orthorhombic ordered Sn0.5Ge2.5C in Cmm2, at 6 GPa | PBEsol | electronic DOS in a window of about ±0.2 eV centered on the Fermi energy 0.219 states/eV per atom
Heusler NbCo2Al in Fm-3m, +3% shear strain between [001] and [110] | PBEsol | electronic DOS in a window of about ±0.2 eV centered on the Fermi energy 0.363 states/eV per atom | mean magnitude of the group velocity on the Fermi surface 3.038 10⁵ m/s | spin polarization near EF 49.06 % | max. atomic spin moment ms 1.013 Bohr magnetons | strain-induced change in total energy 4.452 meV/atom | shear stress σs 3.699 GPa [measured: unstrained NbCo2Al (Fm-3m): ordered moment = 0.67 μB (for Co)]
cubic LaAu4Sb in F-43m | AM05 (remark: doubtful: the average over energy may be far from the value at the Fermi level itself, and can even change the other way) | electronic DOS in a window of about ±0.2 eV centered on the Fermi energy 0.292 states/eV per atom
tetragonal Pt5Au in P4/mmm, -2.4% biaxial strain in the (001) plane | WC | electronic DOS in a window of about ±0.2 eV centered on the Fermi energy 1.421 states/eV per atom
tetragonal SrNiSi in P4/nmm, -0.5% biaxial strain in the (001) plane | PBEsol | electronic DOS in a window of about ±0.2 eV centered on the Fermi energy 0.593 states/eV per atom | strain-induced change in total energy 0.294 meV/atom | avg. in-plane stress (+ = tension) -0.464 GPa
B2 CoAl in Pm-3m, +3% shear strain between [001] and [110] | LDA | electronic DOS in a window of about ±0.2 eV centered on the Fermi energy 0.463 states/eV per atom | mean magnitude of the group velocity on the Fermi surface 3.205 10⁵ m/s | strain-induced change in total energy 4.995 meV/atom | shear stress σs 4.888 GPa
tetragonal TaIrRhZn in I-4m2 | r2SCAN | electronic DOS in a window of about ±0.2 eV centered on the Fermi energy 0.271 states/eV per atom | mean magnitude of the group velocity on the Fermi surface 7.453 10⁵ m/s
ThSi2-type yttrium disilicide in I41/amd, +1.5% biaxial strain in the (001) plane | HISS | electronic DOS in a window of about ±0.2 eV centered on the Fermi energy 0.330 states/eV per atom
TiCuAl2 in P4/mmm | r2SCAN+SOC | electronic DOS in a window of about ±0.2 eV centered on the Fermi energy 0.436 states/eV per atom
cubic CoMn in Pm-3m | GW (G₀W₀@PBE) | electronic DOS in a window of about ±0.2 eV centered on the Fermi energy 0.831 states/eV per atom | spin polarization near EF 88.35 %
cubic Pt6GaSb in Fm-3m | r2SCAN | electronic DOS in a window of about ±0.2 eV centered on the Fermi energy 0.400 states/eV per atom
cubic TiFe2Al in Fm-3m | LDA | electronic DOS in a window of about ±0.2 eV centered on the Fermi energy 0.986 states/eV per atom | mean magnitude of the group velocity on the Fermi surface 2.108 10⁵ m/s | spin polarization near EF -60.94 % | max. atomic spin moment ms 0.522 Bohr magnetons